Simulation summary

Within evGW0@r2SCAN, aluminum monotelluride (AlTe) (R-3m) ((0001) plane strained biaxially by +0.75%) is found to have a theoretical band gap of 1.79 eV. cubic Laves phase Co2Ta was studied in PBEsol+SOC, where its theoretical band gap equals 0.00 eV. Within vdW-DF-C09, W2VCN2 (C2) (at 15 GPa) is found to have a theoretical band gap of 0.00 eV. Within rSCAN, CrB-type YGe ((001) plane strained biaxially by -0.8%) is found to have a theoretical band gap of 0.00 eV. Experiment gives unstrained YGe (Cmcm) a band gap of 0 eV (metallic, no gap). Within GFN1-xTB (tight binding), beta-silicon nitride (+2% strain along [0001], no Poisson relaxation) is found to have a theoretical band gap of 4.95 eV. Measurements on unstrained Si3N4 (amorphous) find a band gap of 5.0 eV (298 K). Within r2SCAN50, magnesium gallium selenide (MgGa2Se4) (P-42m) is found to have a theoretical band gap of 4.80 eV. In the lab, MgGa2Se4 (defect chalcopyrite-like, tetragonal, I-4) shows a band gap of 2.96 eV (powder, 300 K, UV-Vis-NIR diffuse reflectance). Within AK13, ST12 germanium (sheared by +1.12% between the [110] and [001] axes) is found to have a theoretical band gap of 0.89 eV. Within HSE06, CsLaO2 (R3m) is found to have a theoretical band gap of 4.39 eV. In2BaO4 (P2_1/m) was studied in AK13, where its theoretical band gap equals 3.52 eV. When In2BaO4 (monoclinic, P21/c) is measured, the band gap is 2.8 eV (powder, diffuse reflectance). BiInSe2 (R3m) was studied in PBE0, where its theoretical band gap equals 1.35 eV. Within HSE06, NiCuCa2Ge2 (P-4m2) is found to have a theoretical band gap of 0.00 eV. Within HSE06, AgCs2F5 (P4/mmm) is found to have a theoretical band gap of 1.74 eV. Within HSE06, Zn2Mg3Cu (Amm2) is found to have a theoretical band gap of 0.00 eV. Within HSEsol, SnCdAg2S4 (I-42m) is found to have a theoretical band gap of 1.20 eV. antiperovskite InSc3C was studied in PBEsol, where its theoretical band gap equals 0.00 eV. Ti2S (P-3m1) (in the unit cell of Hf2S) was studied in PBEsol+DMFT, where its theoretical band gap equals 0.00 eV. Experiment gives unstrained Ti2S (Pnnm) a band gap of 0 eV (metallic, no gap). AuSiP2 (P-4m2) was studied in revTPSS, where its theoretical band gap equals 0.00 eV. AlAgSiS4 (I-4) ((001) biaxial strain, ε∥ = +1%, ε⊥ = 0) was studied in r²SCAN, where its theoretical band gap equals 3.29 eV. Within MN12-L, GaMnHf (I4mm) (remark: doubtful: so small a gap may close between the k-points) is found to have a theoretical band gap of 0.04 eV. Within HSE06, CuMgAgSe2 (P2/c) is found to have a theoretical band gap of 2.23 eV. Within HSEsol, LiNi5 (P4/mmm) is found to have a theoretical band gap of 0.00 eV. Mg5S4Te (I-4m2) ((001) plane strained biaxially by +2.25%) was studied in HSE06, where its theoretical band gap equals 2.73 eV. Within PBEsol, HfSiCSn (R3m) (on the lattice of GeSiCSn) is found to have a theoretical band gap of 0.00 eV. Within rev-vdW-DF2, Al2Ga3AsSb4 (R3m) (-0.8% uniaxial deformation along [0001]) is found to have a theoretical band gap of 0.00 eV. Within HSE06, α-yttrium trialuminide is found to have a theoretical band gap of 0.00 eV. Within DD-r2SCANH, beryllium sulfide (BeS) (P4_2/mnm) (+1% strain along [001], no Poisson relaxation) is found to have a theoretical band gap of 4.95 eV. Measurements on unstrained BeS (F-43m) find a band gap of 5.5 eV. Within B1WC, In2Ag2TeSe3 (C2) is found to have a theoretical band gap of 0.82 eV. InTi4C2Se (P-6m2) was studied in HSE06, where its theoretical band gap equals 0.00 eV. Within SCAN0, Sr2SSe (P4/mmm) is found to have a theoretical band gap of 4.20 eV. Within LAK, SnInPd2 (P4/mmm) (in the unit cell of Pd2InAl) is found to have a theoretical band gap of 0.00 eV. gamma′-GaSe (R-3m) was studied in HSE06+D3(BJ), where its theoretical band gap equals 1.73 eV. Experiment gives GaSe (ε) a band gap of 2.0 eV (298 K, direct). Within GW (G0W0@r2SCAN), GaAlCaTe4 (Ama2) is found to have a theoretical band gap of 1.81 eV.